Simulation summary

Q: What does Stillinger-Weber (force field) give for Cd3ZnSeTe3 (space group Cm)?
A: The mean atomic volume is 30.9 Å^3/atom.

Q: What does r2SCAN meta-GGA give for tetragonal Ga₅In₂N₇ (space group I4̄m2, No. 119)?
A: The mean atomic volume is 12.5 Å^3/atom.

Task: estimate the PET-OMat-S (machine-learned potential) result for rhombohedral AlInZn₃Se₆ (space group R3, No. 146).
Answer: mean atomic volume 25.6 Å^3/atom

Q: What does PET-MAD-S 1.6 (machine-learned potential) give for InAlP2 (space group P-4m2) (+1.5% biaxial strain in the (100) plane)?
A: The mean atomic volume is 23.5 Å^3/atom.

Q: What does GGA-PBEsol give for trigonal Al₈Zr₃La (space group P3m1, No. 156)?
A: The mean atomic volume is 18.5 Å^3/atom.

Task: estimate the SG4 result for tetragonal CuCo₄Zr₅ (space group P4/mmm, No. 123).
Answer: mean atomic volume 15.7 Å^3/atom

Q: What does r2SCAN+D3(BJ) give for monoclinic Sn₃S₂Se₄ (space group Cm, No. 8) (+1.5% biaxial strain in the (001) plane)?
A: The mean atomic volume is 25.7 Å^3/atom.

Q: What does GGA-PBEsol give for monoclinic Zn₂Ca₂SeS₃ (space group C2, No. 5)?
A: The mean atomic volume is 22.1 Å^3/atom.

Q: What does GGA-PBEsol give for InGaZnO4 (space group R3m) (-2% biaxial strain in the (0001) plane)?
A: The mean atomic volume is 11.4 Å^3/atom.

Task: estimate the GGA-PBEsol result for LaY2Ga (space group P4/mmm).
Answer: mean atomic volume 27.3 Å^3/atom

Task: estimate the HSE06 hybrid DFT result for hexagonal Al₂Nb (space group P6/mmm, No. 191).
Answer: mean atomic volume 16.1 Å^3/atom

Q: What does DFT-LDA give for rhombohedral Sn₂SiGeSe₆ (space group R3, No. 146)?
A: The mean atomic volume is 23.6 Å^3/atom.

Q: What does r2SCAN0 give for tetragonal SrGeSSe (space group P4/mmm, No. 123)?
A: The mean atomic volume is 25.5 Å^3/atom.

Q: What does optB88-vdW give for Cd3ZnS2Te2 (space group Pmm2)?
A: The mean atomic volume is 29.3 Å^3/atom.

Task: estimate the GGA-PBEsol result for InGa3NP2As (space group Pmm2).
Answer: mean atomic volume 19.4 Å^3/atom

Q: What does DFT-LDA give for orthorhombic AlGaN₂ (space group Pmmn, No. 59)?
A: The mean atomic volume is 8.8 Å^3/atom.

Task: estimate the DFT-LDA result for AlTi₂C MAX phase (space group P6₃/mmc, No. 194).
Answer: mean atomic volume 13.3 Å^3/atom

Task: estimate the PET-OMat-S (machine-learned potential) result for orthorhombic Rh₃CuSc₂Si₄ (space group C222, No. 21).
Answer: mean atomic volume 15.5 Å^3/atom

Task: estimate the BEEF-vdW result for cubic RhNb₃ (space group Fm3̄m, No. 225).
Answer: mean atomic volume 17.0 Å^3/atom
Measurements on RhNb3 (Pm-3n) find a volume of 16.73 Å³/atom (diffraction).

Task: estimate the r2SCAN meta-GGA result for AlGa3P2Sb2 (space group C2).
Answer: mean atomic volume 24.2 Å^3/atom

Q: What does GGA-PBEsol give for orthorhombic CdPb₃Te₄ (space group Pmmm, No. 47) (-1% biaxial strain in the (001) plane)?
A: The mean atomic volume is 31.4 Å^3/atom.

Q: What does r2SCAN meta-GGA give for RuPd5GeSi2 (space group Amm2)?
A: The mean atomic volume is 14.5 Å^3/atom.

Task: estimate the r2SCAN meta-GGA result for triclinic ZnScRbBr₃Cl₃ (space group P1, No. 1).
Answer: mean atomic volume 31.7 Å^3/atom

Q: What does r2SCAN+D3(BJ) give for CdMgSSe (space group P3m1)?
A: The mean atomic volume is 25.4 Å^3/atom.

Q: What does r2SCAN meta-GGA give for rhombohedral Zr₃Si₃N₈ (space group R3̄m, No. 166)?
A: The mean atomic volume is 10.9 Å^3/atom.

Task: estimate the HSE06 hybrid DFT result for In3Al2P2As3 (space group R3m).
Answer: mean atomic volume 25.1 Å^3/atom

Task: estimate the r2SCAN meta-GGA result for Zr2N2Se (space group P-3m1).
Answer: mean atomic volume 15.4 Å^3/atom

Q: What does GGA-PBEsol give for tetragonal AlGa₂In₂N₅ (space group I4̄m2, No. 119)?
A: The mean atomic volume is 12.7 Å^3/atom.

Task: estimate the r2SCAN0 result for tetragonal PtTiCaSrO₆ (space group I4̄, No. 82).
Answer: mean atomic volume 11.5 Å^3/atom

Task: estimate the HISS result for orthorhombic Ag₂Ta (space group Cmcm, No. 63).
Answer: mean atomic volume 17.3 Å^3/atom

Q: What does r2SCAN meta-GGA give for tetragonal SnAg₂MgS₄ (space group I4̄2m, No. 121)?
A: The mean atomic volume is 23.9 Å^3/atom.

Task: estimate the HSE06+D3 result for triclinic NBrCl (space group P1̄, No. 2) (+2.4% biaxial strain in the (100) plane).
Answer: mean atomic volume 30.7 Å^3/atom